{"formula": "ZrAg5", "sg": "Cmmm, No. 65", "case": "using the ZrPd5 cell parameters", "xc": "HSE06 hybrid DFT", "remark": "without LO-TO splitting", "highest-frequency Γ mode without LO–TO splitting [cm-1]": 227}
{"formula": "Sc4HfTiIr6", "sg": "C2/m", "case": "+0.5% biaxial strain in the (100) plane", "xc": "r2SCAN meta-GGA", "remark": "without LO-TO splitting", "highest-frequency Γ mode without LO–TO splitting [cm-1]": 292}
{"formula": "YPd2Al3", "sg": "P6/mmm, No. 191", "xc": "PET-OMAD-S (machine-learned potential)", "remark": "without LO-TO splitting", "highest-frequency Γ mode without LO–TO splitting [cm-1]": 450}
{"formula": "YTi2Mn3", "sg": "P4/mmm, No. 123", "xc": "r2SCAN meta-GGA", "remark": "doubtful; without LO-TO splitting", "highest-frequency Γ mode without LO–TO splitting [cm-1]": 224}
{"formula": "BaMnGa2Ge", "sg": "P4/mmm, No. 123", "case": "(100) in-plane biaxial strain of +2.4%, no out-of-plane cell relaxation", "xc": "MACE-MPA-0 (machine-learned potential)", "remark": "without LO-TO splitting", "highest-frequency Γ mode without LO–TO splitting [cm-1]": 252}
{"formula": "Sc3As2S", "sg": "P-3m1, No. 164", "case": "biaxially strained by +2.4% in the (0001) plane", "xc": "DFT (PBEsol)", "remark": "without LO-TO splitting", "highest-frequency Γ mode without LO–TO splitting [cm-1]": 287}
{"formula": "BaMgAg2V2O8", "sg": "P-3, No. 147", "xc": "DFT (PBEsol)", "remark": "without LO-TO splitting", "highest-frequency Γ mode without LO–TO splitting [cm-1]": 867}
{"formula": "BaCaBeSb2", "sg": "Cmc21, No. 36", "case": "biaxially strained by -0.8% in the (100) plane", "xc": "DFT (PBEsol)", "remark": "without LO-TO splitting", "highest-frequency Γ mode without LO–TO splitting [cm-1]": 371}
{"formula": "CaCd2Zn2Te5", "sg": "R3m", "xc": "HSE06 hybrid DFT", "remark": "without LO-TO splitting", "highest-frequency Γ mode without LO–TO splitting [cm-1]": 230}
{"formula": "CoAlSi", "sg": "P21/m, No. 11", "xc": "DFT (PBEsol)", "remark": "without LO-TO splitting", "highest-frequency Γ mode without LO–TO splitting [cm-1]": 459}
{"formula": "MgTaSb", "sg": "P4/nmm", "xc": "PET-OMAD-S (machine-learned potential)", "remark": "without LO-TO splitting", "highest-frequency Γ mode without LO–TO splitting [cm-1]": 257}
{"formula": "SO2", "sg": "Aea2, No. 41", "case": "at 2 GPa", "xc": "HSE06+D3", "remark": "without LO-TO splitting", "highest-frequency Γ mode without LO–TO splitting [cm-1]": 1345, "observed": "SO2 (Aea2) at ambient pressure: highest zone-centre phonon 1322 cm⁻¹ (infrared absorption)"}